At the MVS level, MnMgSe2 [#129] (2 + 2 superlattice) (remark: not the ground state) shows a net magnetic moment μ of 1.25 μ_B/atom.

At the r2SCAN level, CrNbB3 [#38] (1 + 1 superlattice) shows a net magnetic moment μ of 0.32 μ_B/atom.

According to r2SCAN, CuCo5 [#187] has a net magnetic moment μ of 1.46 μ_B/atom.

According to LDA, NiCoMo2 [#139] has a net magnetic moment μ of 0.00 μ_B/atom.

At the PBEsol level, Cd2Zn4NiFe [#123] shows a net magnetic moment μ of 0.27 μ_B/atom.

According to r2SCAN, Bi4CuFe3Te4 [#6] (remark: not the ground state) has a net magnetic moment μ of 0.74 μ_B/atom.

At the PBEsol level, NaTmSe2 [R-3m] shows a net magnetic moment μ of 0.47 μ_B/atom.

According to r2SCAN, MnCuNaTeSe [#156] (3 + 3 superlattice) has a net magnetic moment μ of 1.00 μ_B/atom.

At the PBEsol+SOC level, Mn2VSi [F-43m] (remark: doubtful) shows a net magnetic moment μ of 0.25 μ_B/atom.

At the r2SCAN level, AlCoMn2 [#216] shows a net magnetic moment μ of 2.00 μ_B/atom. Experiment gives it a saturation moment per atom of 0.4825 μB (polycrystal, spontaneous magnetisation from isotherms at 2 K up to 10 T).

At the PBEsol level, MnMoVGe [#216] (remark: not the ground state; doubtful) shows a net magnetic moment μ of 0.24 μ_B/atom.

According to WC, FeMoTa2 [#123] has a net magnetic moment μ of 0.13 μ_B/atom.

According to r2SCAN+rVV10, Mn2FeIr2CoAlGa [Pmm2] (1 + 1 superlattice) has a net magnetic moment μ of 1.41 μ_B/atom.

At the EV93 level, Ga2ZnCu4Mn [#123] shows a net magnetic moment μ of 0.42 μ_B/atom.

At the r2SCAN level, RuCoCuAl [P4mm] shows a net magnetic moment μ of 0.55 μ_B/atom.

At the HSE06 level, Co2Cu3Pd3 [Pmmn] (2 + 2 superlattice) shows a net magnetic moment μ of 0.61 μ_B/atom.